First-principles data

When V_Cd⁰ in CdS₂Se₂Zn₃ (#156) (32-atom cell) is calculated with PBE+D3(BJ) (remark: doubtful), the net spin moment of the cell is 0.485 μB and the largest spin moment on one atom is 0.155 μB.
We ran DFT (r2SCAN) on B4 OZn and found that its energy of formation is -1.66 eV per atom. Measurements on it find a formation enthalpy of -350.46 kJ/mol (single crystal, 298.15 K, calorimetry).
We ran DFT-PBE on a (101̄0)-oriented AuNiSn₂ surface (#164) (10.8 Å film) and found that its density of states within about 0.2 eV of the Fermi level is 0.609 states/eV per atom.
We ran optB88-vdW on a (0001)-oriented CrSi2-type Ge₂Ta surface (13.6 Å film) and found that its density of states within about 0.2 eV of the Fermi level is 0.637 states/eV per atom.
We ran MACE-MPA-0 (machine-learned potential) on MgSn2Br6 (P-31m) and found that its lowest optical phonon at the zone centre (negative if imaginary) is 20.51 cm⁻¹.
When As₃PTh₄ (#229) is calculated with PET-MAD-S 1.6 (machine-learned potential), the volume is 23.7 Å³ per atom.
When In substituting for Pb in pre-perovskite PbTiO3 (I4/m) (1 in 8) is calculated with DFT-PBEsol, the net spin moment of the cell is 1 μB and the largest spin moment on one atom is 0.756 μB.
When Ga₂In₃P₅ (#44) is calculated with PET-MAD-S 1.6 (machine-learned potential), the transverse speed of sound in a polycrystal is 2.881 km/s and the elastic Debye temperature is 333.7 K.
When a (111)-oriented L12 AuCu₃ surface (4.3 Å film) is calculated with revPBE, the work function is 4.80 eV.
We ran PET-MAD-S 1.6 (machine-learned potential) on an ultrathin sheet of GeSb₂Se₂Te₂ (#160) (1 layer) (remark: doubtful: it includes the strain energy of another functional's geometry) and found that its energy of formation is -0.11 eV per atom.
We ran DFT (LDA) on Mn_W in ReW (#65) (25% Mn) and found that its density of states within about 0.4 eV of the Fermi level is 0.870 states/eV per atom, its spin polarisation near the Fermi level is 10.00 %, its net spin moment of the cell is 2.499 μB and its largest spin moment on one atom is 2.420 μB.
We ran DFT (LDA) on the (001) surface of LiAlO2 (P41212) (9.4 Å film) and found that its computed smallest direct gap is 3.799 eV.
We ran DFT-PBEsol on a (112̄0)-oriented Cd₂SeTe surface (#156) (6.8 Å film) and found that its computed band gap is 1.64 eV.
We ran DFT-PBE on a (010)-oriented Ge₂N₂O surface (#36) (11.6 Å film) and found that its ionization potential is 6.61 eV.
When a (001)-oriented FeB-type SiTi surface (#62) (7.4 Å film) is calculated with BLYP, the work function is 3.41 eV.
We ran DFT (LDA) on a (010)-oriented Ge₂SSnTe₂ surface (#8) (8.4 Å film) (remark: doubtful: it includes the strain energy of another functional's geometry) and found that its surface energy is 0.43 J/m².
We ran PBE+D3(BJ) on Hᵢ⁰ in Al₂As₂GaP (#6) (24-atom cell, from the pure elements) (remark: doubtful: it includes the strain energy of another functional's geometry) and found that its defect formation energy is 1.62 eV.
When a vanadium atom occupying a Ti lattice site in Li₄O₄Ti (#63) (1 in 4) is calculated with AM05, the net spin moment of the cell is 1 μB and the largest spin moment on one atom is 0.859 μB.
When a (101)-oriented GaNaSe₂ surface (#140) (7.4 Å film) is calculated with PBE+D3(BJ), the computed band gap is 1.93 eV.
When V_Ga⁰ (site 1 of 2) in monoclinic Ga₂Se₃ (30-atom cell) is calculated with DFT (LDA) (remark: doubtful: the moment doesn't fit the electron count, so bands are partly filled on this k-mesh), the computed widest gap near the Fermi level is 0.927 eV and the computed gap between filled and empty levels is 0.000 eV. Experiment gives undoped Ga2Se3 (β, Cc) a band gap of 2.04 eV (77 K, indirect, electroabsorption).
We ran PET-OMat-S (machine-learned potential) on a (100)-oriented As₂Ga₅Sb₃ surface (#44) (4.2 Å film) and found that its surface energy is 0.38 J/m².
We ran DFT-PBEsol on a (101̄0)-oriented AlMg surface (#166) (4.4 Å film) and found that its work function is 3.92 eV.
We ran hybrid DFT (HSE06) on Si₃Sn (#42) and found that its computed band gap is 0.61 eV.
We ran DFT-PBEsol on Al_Zn (site 2 of 3) in MgO₄Zn₃ (#156) (under -2% of biaxial strain in the (0001) plane, 1 in 12) (remark: doubtful) and found that its substitution energy is -2.71 eV.
When a (010)-oriented GeNi₂Si surface (#11) (5.0 Å film) is calculated with DFT-PBEsol, the density of states within about 0.2 eV of the Fermi level is 0.502 states/eV per atom.
When Al₂InO₆Sc (#146) is calculated with HSE03, the computed band gap is 4.72 eV.
When Br_Se in Cd₂SSe (#166) (14.3% Br) is calculated with DFT-PBEsol, the density of states within about 0.4 eV of the Fermi level is 0.071 states/eV per atom.
We ran PW91 on an ultrathin sheet of Br₄Cl₂Mg₃ and found that its electron affinity is 2.58 eV.
When Ag₂GeSe₆W (#146) is calculated with DFT-PBEsol, the lattice constant a is 6.533 Å and the lattice constant c is 17.91 Å.
We ran DFT-PBEsol on Au_Cd (site 4 of 4) in Cd₄S₃Se (#156) (25% Au) and found that its lattice constant a is 4.108 Å.
We ran DFT-PBE on a (100)-oriented antiferrodistortive O₃SrTi surface (5.6 Å film) and found that its ionization potential is 5.44 eV. As measured, O3SrTi (cubic perovskite, Pm-3m) has an ionisation energy of 7.5 eV ((001) face, photoelectron spectroscopy).
When v_V⁰ in tetragonal rutile O₂V (24-atom cell) is calculated with RPBE+U (remark: doubtful), the density of states within about 0.4 eV of the Fermi level is 0.359 states/eV per atom.